crystal; space group; system; functional; remark; result; experiment
ZnWO4; P2/c; -; PBEsol; -; theoretical Eg 2.77 eV; -
monoclinic Pb4SSe2Te; Pm; -; rev-vdW-DF2; -; hole conductivity effective mass (directional harmonic mean) 0.240 m0; -
monoclinic CoFe2Mn2; Cm; -; MEAM (force field); -; V/N 11.8 Å^3/atom; -
tetragonal Co2P2TiZr; P-4m2; -; WC; -; theoretical Eg 1.15 eV; -
rhombohedral AlBiO3; R3m; -; PBEsol; -; theoretical min. direct gap 2.915 eV; -
monoclinic AlB5P6; Cm; +1.6% uniaxial strain parallel to [100]; PET-OMat-S (machine-learned potential); -; "strain energy Es 2.656 meV atom⁻¹; σ (uniaxial, tension positive) 4.054 GPa"; -
antiperovskite NSbSr3; Pm-3m; -; GW (G0W0@PBE); -; theoretical Eg 0.62 eV; optical gap 1.15 eV (at an unstated temperature, by diffuse reflectance, on a powder)
tetragonal CdO2Zn; P4/mmm; biaxially strained by +2.4% in the (100) plane; rev-vdW-DF2+U; -; "N(E) within ~0.2 eV of EF 0.101 states/eV per atom; strain energy Es 9.300 meV atom⁻¹; mean in-plane normal stress in the tension-positive convention 5.481 GPa"; -
cubic GeIrPt; F-43m; -; PBEsol; -; formation energy -0.25 eV/atom; -
rhombohedral HfO3Pd; R-3; -; AM05; -; N(E) within ~0.2 eV of EF 1.053 states/eV per atom; -
rhombohedral FHg2P; R3m; -; PET-MAD-S 1.6 (machine-learned potential); -; "Voigt–Reuss–Hill shear modulus 6.71 GPa; modulus of elasticity (Hill average) 19.07 GPa; elastic stiffness coefficient c11 82.29 GPa; elastic stiffness coefficient c12 62.33 GPa; elastic stiffness coefficient c13 25.96 GPa; elastic stiffness coefficient c33 34.07 GPa"; -
monoclinic SiSn; Cm; shear strain of +4.5% between the [100] and [010] directions; PBE0; -; theoretical min. direct gap 0.560 eV; -
Cd4HgTe5; I-4; -; HSE06@PBE; -; theoretical Eg 1.13 eV; Cd4HgTe5 (alloy, F-43m): band gap 1.05 eV (300 K, optical transmission)
tetragonal Ca2MnO6Ti; P4/mmm; -; PBE; "not the ground state; doubtful: it includes the strain energy of another functional's geometry"; formation energy -2.61 eV/atom; -
tetragonal Ba2GaO6Ta; P4/mmm; biaxially strained by +2.4% in the (100) plane; PBEsol; -; frequency of the lowest Γ-point optical mode (negative values denote imaginary frequencies) -126.6 1/cm; -
monoclinic copper germanium sulfide; Cc; biaxially strained by -1% in the (001) plane; PBEsol; -; "cell parameter a 6.320 Å; b 11.02 Å; length of lattice vector c 6.453 Å; density 4.623 g/cc; mean NN distance 2.230 Å; shortest center-to-vertex distance in the S coordination polyhedron 2.211 Å"; "Cu2GeS3 (Cc): a = 6.44, b = 11.32, c = 6.43 Å (on the paper's own axes); unstrained Cu2GeS3 (Cc): density 4.36 g/cm³"
Na5InSe2S2; P21; +1% uniaxial strain along [001]; PET-MAD-S 1.6 (machine-learned potential); -; "strain energy Es 0.156 meV atom⁻¹; σ (uniaxial, tension positive) 0.206 GPa"; -
Cd2CrO4; I4/mmm; -; PBE; -; net magnetization 0.28 μB/atom; -
tetragonal MgRuSn4; I4/mcm; biaxially strained by -2.4% in the (001) plane; PBE; -; "N(E) within ~0.4 eV of EF 0.244 states/eV per atom; strain energy Es 12.71 meV atom⁻¹; mean in-plane normal stress in the tension-positive convention -4.137 GPa"; -
tetragonal Li4O4W; I4/m; -0.5% uniaxial strain parallel to [100]; PBEsol; -; V/N 10.3 Å^3/atom; -
monoclinic HZO (HfZrO4); Pc; -; PBE; -; V/N 11.8 Å^3/atom; -
Ruddlesden–Popper Li2Nb2O7Sr; I4/mmm; -; vdW-DF-C09; -; theoretical min. direct gap 1.928 eV; -
tetragonal C2TiV; P4/mmm; -; LDA; -; frequency of the lowest Γ-point optical mode (negative values denote imaginary frequencies) 297.4 1/cm; -
corundum-type Mg4Ta2O9; P-3c1; -; SevenNet-0 (machine-learned potential); -; V/N 11.1 Å^3/atom; volume 10.82 Å³/atom (diffraction)
orthorhombic EuInPd; Pnma; -; PBE+U; -; formation energy -0.68 eV/atom; -
monoclinic As3Cr2Hg4I3; Pm; biaxially strained by +0.75% in the (100) plane; PBEsol; -; net magnetization 0.66 μB/atom; -
cubic zirconium diselenide (ZrSe2); Fm-3m; -; PET-OMAD-S (machine-learned potential); -; frequency of the lowest Γ-point optical mode (negative values denote imaginary frequencies) 111.5 1/cm; -
NaLaCo6O8; Pm-3; -; PBE+U; -; net magnetization 0.00 μB/atom; -
monoclinic Ge2K2Se5; P21/m; shear strain of +4.5% between the [001] and [010] directions; PBE; doubtful: the cell may not be fully relaxed; "hole conductivity effective mass (directional harmonic mean) 2.914 m0; strain energy Es 0.343 meV atom⁻¹"; -
rhombohedral gallium(II) sulfide (GaS); R-3m; biaxially strained by +1.2% in the (0001) plane; r²SCAN+rVV10; without LO-TO splitting; top zone-centre optical mode 358 1/cm; GaS (3R rhombohedral R-3m): highest zone-centre phonon 362 cm⁻¹ (film, Raman)
Ta2Nb2VMoN6; P-6; +1% uniaxial strain along [0001]; r²SCAN+rVV10; -; theoretical Eg 0.00 eV; -
B2 LaMg; Pm-3m; -; MS2; -; theoretical Eg 0.00 eV; band gap 0 eV (a metal, no gap)